Calculated properties

CuAl2-type Ta2Ni in I4/mcm / GGA-PBEsol / volume: 15.2 A^3/atom; vs experimental value: volume 15.55 Å³/atom (diffraction)
BeHg₂Zn₂Se₅ in #119, uniaxially strained by +2.4% along [100] / GGA-PBEsol / volume: 23.7 A^3/atom
ordered Cd₀.₇₅Zn₀.₂₅Se in #121 / sX-LDA / volume: 26.4 A^3/atom
LaCuTe₂ in #113 / SCAN0 / volume: 32.4 A^3/atom
Ba₂PbF₆ in #71, ε_biax = +1.6% in the (010) plane / SevenNet-l3i5+D3(BJ) (machine-learned potential) / volume: 19.7 A^3/atom
CrB-type ScSi in #63 / r2SCAN+SOC / volume: 18.1 A^3/atom
In2AlBP4 in Amm2 / PET-OMat-S (machine-learned potential) / volume: 20.8 A^3/atom
MgBeGe2Sb4 in I-4 / MACE-MPA-0 (machine-learned potential) / volume: 28.9 A^3/atom